crystal; symmetry; case; method; remark; result; lab value
Nb4MnCrB4; P4/m; -; r2SCAN meta-GGA; -; calculated band gap Eg 0.00 eV; -
chalcopyrite zinc silicon diarsenide; -; -3.6% biaxial strain in the (110) plane, other dimensions held; evGW0@r2SCAN; -; calculated band gap Eg 1.39 eV; unstrained ZnSiAs2 (I-42d): band gap 1.7 eV
Ga4AlSb2As3; No. 44; -; DFT (PBEsol); doubtful: the gap is so narrow that the bands may be inverted; electron effective mass m* 0.02 m_e; -
CsPbBr3; P4/mbm; -3% uniaxial strain along [100]; DFT (PBEsol); -; calculated band gap Eg 1.55 eV; -
SnGe5Pb2; Pmm2; -; rSCAN; -; calculated band gap Eg 0.00 eV; -
NbCuNi; No. 28; -; SOGGA; -; ΔHf -0.05 eV per atom; -
CrPSiO; No. 26; spins parallel; DFT (PBEsol); -; "density of states N(E) averaged over approximately EF ± 0.4 eV 0.472 states/eV per atom; spin polarisation near the Fermi level -10.10 %; largest local spin magnetic moment μ_spin 3.273 μB"; -
BaSr3Cd4Bi4S2; No. 38; at 1.5 GPa; optPBE-vdW; -; volume per atom 31.9 Å^3/atom; -
LaTiPt2Ge2; No. 164; -; DFT (PBEsol); -; ΔHf -0.98 eV per atom; -
γ-Nb4N3; No. 139; -; r2SCAN meta-GGA; -; ΔHf -1.18 eV per atom; -
monoclinic cerium orthoniobate; -; -; HSE06 hybrid DFT; doubtful: it includes the strain energy of another functional's geometry; ΔHf -3.35 eV per atom; -
Cd2SbPO6; No. 63; on the lattice of Mg2SbPO6; r2SCAN meta-GGA; -; "mean distance to the closest neighbouring atom 1.780 Å; mean bond length between the Cd site and its 5 nearest neighbours 2.127 Å"; -